Computed values

Compound  Symmetry  Case  Theory  Remark  V/N [Å³ per atom]  measured
cubic Zr3Sb  Pm-3m  -  rSCAN  -  22  -
Ga4P3As  P3m1  -  r2SCAN meta-GGA  -  21  -
cubic AlSb  F-43m  -  DFT (PBEsol)  -  29  volume = 28.86 Å³/atom (diffraction)
tetragonal MgSc2CSn  P4/mmm  -  HSE06 hybrid DFT  -  18  -
orthorhombic Ge2N2O  Imm2  (001) plane strained biaxially by +1.6%  DFT (PBEsol)  -  14  unstrained Ge2N2O (Cmc21): volume = 13.68 Å³/atom (diffraction)
orthorhombic Ir2Ni  Immm  -  DFT-LDA  -  13  -
orthorhombic Sc2SSe2  Immm  -  r2SCAN meta-GGA  -  23  -
monoclinic Cu2HgCl2Br2  C2  -  PET-OMAD-S+D3(BJ) (machine-learned potential)  -  23  -
cubic Sr8RuIr3  Pm-3m  uniaxial strain ε = +2% along [111]  DFT-LDA  -  29  -
wurtzite CdS  -  -  SCAN  -  25  volume = 25.12 Å³/atom (diffraction)
RbCsGaF5  Pmmm  -  PBEsol+D3  -  20  -
orthorhombic MoCo2B4  Immm  -  r2SCAN meta-GGA  -  8  volume = 8.34 Å³/atom (diffraction)
Hf2NbAlC4  Pmmm  -  DFT-LDA  -  11  -
rhombohedral SrNiMn2  R3m  -  r2SCAN meta-GGA  not the ground state  23  -
trigonal GaAlP2  P3m1  uniaxial strain ε = +3% along [11-20]  DFT-LDA  -  20  -
orthorhombic Cu2CdSnS2Te2  Fmm2  at p = 2 GPa  DFT (PBEsol)  -  24  -
orthorhombic La2Al3Sn  Pmm2  -  HSE06 hybrid DFT  -  26  -
tetragonal BaAuPb3  I4mm  -  r2SCAN+SOC  -  32  -
cubic Li3Zn  Fm-3m  -  WC  -  16  -
tetragonal LaMg2Si2  I4/mmm  -  r2SCAN meta-GGA  -  22  -
rhombohedral SrCaPt3Zn  R3m  uniaxial strain ε = +0.75% along [1-100]  r2SCAN+SOC  -  19  -
rhombohedral CdSnPAs  R3m  -  HSE06 hybrid DFT  -  27  -
AuSnAs  P3m1  -  rMS-RPBEl  -  22  -
tetragonal Pd2InGa  P4/mmm  -  LAK  -  17  -
tetragonal CsZn4BiAs2  P4/mmm  -  DFT (PBEsol)  -  24  -
tetragonal Ca8SnGeP2  I4/mmm  at p = 2 GPa  HSE06 hybrid DFT  -  29  -
trigonal Pt2Se3Te  P3m1  uniaxial strain ε = +1% along [1-100]  HSE06+D3(BJ)  -  20  -
orthorhombic Cs2PdS2  Immm  -  MS1  -  30  -
rhombohedral SrCa3Mg6Ga2  R3m  -  PET-OMat-S (machine-learned potential)  -  27  -
monoclinic CsRb2Ir3Se6  Cm  -  MACE-MPA-0 (machine-learned potential)  -  25  -
trigonal SrAgZn2Si2  P-3m1  -  HSE06 hybrid DFT  -  20  -
monoclinic Hg5SSeTe3  Cm  -  vdW-DF-cx  -  31  -